[r²SCAN] Sr2PdPtGe6 (Amm2): longitudinal sound speed in the polycrystalline material = 4.223 km/s, isotropic aggregate V_S = 2.193 km/s, θ_D from elastic constants = 266.3 K
[B1WC] CsRbThSnS4 (P2/m): calculated bandgap energy = 2.23 eV
[r²SCAN] BiO2 (C2/c): minimum optical phonon frequency ω_min at the Γ point (imaginary modes negative) = 55.78 cm⁻¹
[rMS-RPBEl] MnAl2Si (P63/mmc): E_form = -0.21 eV/atom
[OFR2] Ti2TaCu (P4/mmm) (remark: doubtful: it includes the strain energy of another functional's geometry): E_form = 0.00 eV/atom
[PET-OMat-S (machine-learned potential)] zinc-blende BeSe, +3% equibiaxial strain in (001): mean atomic volume = 18.0 Å^3/atom
[HSE06+D3] Sc2CF2 (R-3m), +2.25% biaxial (0001) strain at constant perpendicular cell length: minimum optical phonon frequency ω_min at the Γ point (imaginary modes negative) = 169.7 cm⁻¹
[r²SCAN] Ta8ZrNb3 (C2/m): bulk modulus = 180 GPa
[SevenNet-l3i5 (machine-learned potential)] Nowotny–Juza LiZnAs, uniaxial strain ε = -2% along [110]: mean atomic volume = 17.6 Å^3/atom
[HSE] RbCuC2 (P42/mmc): E_form = 0.23 eV/atom
[GGA-PBEsol] K2Na2GeO4 (C2/m): E_form = -1.39 eV/atom
[revM06] CaSc2O4 (Fd-3m): calculated bandgap energy = 7.66 eV
[GGA-PBEsol] Nb2Ru (P-3m1), at p = 4 GPa: calculated bandgap energy = 0.00 eV
[MACE-MPA-0 (machine-learned potential)] WNb3C3 (R3m): elastic constant C44 = 61.06 GPa, Poisson's ratio (Voigt–Reuss–Hill average) = 0.344, longitudinal sound speed in the polycrystalline material = 6.408 km/s, isotropic aggregate V_S = 3.121 km/s, θ_D from elastic constants = 453.1 K
[HSE] BaSbO3 (R-3) (remark: without LO-TO splitting): ω_max(Γ) = 646 cm⁻¹ [experiment: BaSbO3 (breathing-distorted cubic perovskite, Fm-3m): highest zone-centre phonon 672 cm⁻¹ (powder, Raman scattering)]
[MACE-MPA-0 (machine-learned potential)] B4Al3Sb4As3 (R3m): bulk modulus = 84 GPa
[PET-OMat-S (machine-learned potential)] HfNbIn (I4mm): mean atomic volume = 20.7 Å^3/atom
[GGA-PBEsol] Ti3Ru (Pm-3n): E_form = -0.28 eV/atom
[HSE] InAl7N5AsP2 (Pm), -1% uniaxial strain along [010]: mean atomic volume = 14.3 Å^3/atom
[GGA-PBEsol] Ba2Zn2O2SeTe (P3m1): m_e* = 0.21 m0
[r2SCAN+rVV10] zinc-blende BP, uniaxial strain ε = -0.8% along [001]: mean atomic volume = 11.5 Å^3/atom [experiment: unstrained BP (F-43m): volume 11.77 Å³/atom (diffraction)]
[r²SCAN] ScCu2Au2Sn (Imm2): density of electronic states g(E) within roughly 0.4 eV on either side of the Fermi level = 0.498 states/eV per atom, Γ-point frequency of the computational cell's topmost phonon branch = 262.0 cm⁻¹
[mBEEF] ordered Ta0.5Nb0.5W (Fm-3m): mean atomic volume = 16.2 Å^3/atom
[HSE03] In5N2PAs2 (R3m): density of electronic states g(E) within roughly 0.2 eV on either side of the Fermi level = 0.070 states/eV per atom